Within LDA, Mg3Dy [Fm-3m] (remark: not the ground state) is found to have a largest spin moment on one atom of 4.622 μB.
Ca4SnTe5 [I4/mmm] was studied in PBEsol, where its lowest optical phonon at the zone centre (negative if imaginary) equals 26.03 cm⁻¹.
BaYAgSe3 [Cmcm] was studied in r²SCAN, where its volume equals 27.2 Å³/atom. As measured, it has a volume of 26.36 Å³/atom (diffraction).
CsIF6 [R-3m] was studied in MN12-L (remark: doubtful), where its mean electron mass equals 1.81 m_e.